- cesium copper bromide CsCu2Br3 in Cmcm, orthorhombic: HSE06 hybrid DFT computed direct band gap 3.09 eV, computed SOC-corrected band gap 3.08 eV [observed: optical gap 3.89 eV (powder, photoluminescence excitation peak at room temperature)]
- Ni3VSb2(PO4)6 in R3, rhombohedral: HSE06 hybrid DFT computed direct band gap 1.23 eV, computed SOC-corrected band gap 1.17 eV